Computed values

monoclinic As₂Se₃ (P2₁/c) | r2SCAN+D3(BJ) | volume: 26.2 Å^3/atom [experiment: volume 25.93 Å³/atom (diffraction)]